Simulation summary

crystal; symmetry; system; observed; method; result
Sr₂MnPdO₅; P4/mmm, tetragonal; -; -; DFT-r2SCAN; atomic volume 12.6 Å³ per atom
Ca₃N₂; F4̄3m, cubic; -; -; DFT-r2SCAN; atomic volume 18.9 Å³ per atom
Co2C; P42/mnm; -; Co2C (Pnnm): density = 7.67 g/cm³ (X-ray density); DFT-PBE; "D_calc 7.73 g/cc; energy above the convex hull of competing phases 127 meV per atom; cohesive energy of the solid 5.84 eV/atom; total density of states (TDOS) at E_F 0.94 per eV per atom"
KTiF₅; Imma, orthorhombic; -; -; r2SCAN+U; atomic volume 15.5 Å³ per atom
rock-salt MnO; Fm-3m; start: r²SCAN; band gap = 3.7 eV; G₀W₀@r2SCAN; "r2SCAN+G0W0 band gap 2.76 eV; minimum spin-conserving direct band gap (r2SCAN+G0W0) 3.25 eV; spin splitting of the conduction band edge (r2SCAN+G0W0) 0.00 eV; spin splitting ΔE_VBM (G₀W₀/r²SCAN) 0.00 eV"
SrMn2O4; P-1; -; -; r2SCAN+U+rVV10; "maximum local magnetic moment 3.26 μB; magnetic polarization J 0.00 T; ferromagnetic stabilization energy relative to the lowest competing magnetic order -53.8 meV per magnetic atom"
CaAs3; P-1; -; density = 4.78 g/cm³ (CaP3 type, X-ray density, X-ray diffraction); r2SCAN+rVV10; "D_calc 4.78 g/cc; energy above the convex hull of competing phases -32 meV per atom; cohesive energy of the solid 3.54 eV/atom; total density of states (TDOS) at E_F 0.02 per eV per atom"
Fe2Mo3O12; R32; -; -; r2SCAN+U; atomic volume 16.8 Å³ per atom
NaVSb; Pmma, orthorhombic; -; -; DFT-r2SCAN; "D_calc 4.47 g/cc; energy above the convex hull of competing phases 65 meV per atom; cohesive energy of the solid 3.11 eV/atom; total density of states (TDOS) at E_F 0.19 per eV per atom"
tetragonal perovskite KBiTi₂O₆; -; -; -; DFT-r2SCAN; enthalpy of formation -2.62 eV/atom
TiNi₆Si; P4/mmm, tetragonal; -; -; DFT-r2SCAN; net spin moment 0.00 μB per atom
BaThO₃; Cmcm, orthorhombic; -; BaThO3 (cubic perovskite, Pm-3m): density = 7.63 g/cm³ (theoretical density); DFT-r2SCAN; "D_calc 7.60 g/cc; energy above the convex hull of competing phases 94 meV per atom; cohesive energy of the solid 6.83 eV/atom"
BaMnO2; P21/c; -; -; r2SCAN+U; atomic volume 16.7 Å³ per atom
double perovskite Sr₂CoReO₆; -; -; volume = 12.30 Å³/atom (diffraction); DFT-r2SCAN; atomic volume 12.2 Å³ per atom
RaAu₂Si₂; I4/mmm, tetragonal; -; -; DFT-r2SCAN; "D_calc 10.07 g/cc; cohesive energy of the solid 3.87 eV/atom; total density of states (TDOS) at E_F 0.397 per eV per atom"
Pd₃Ga₂; Pnma, orthorhombic; -; -; DFT-PBE; enthalpy of formation -0.60 eV/atom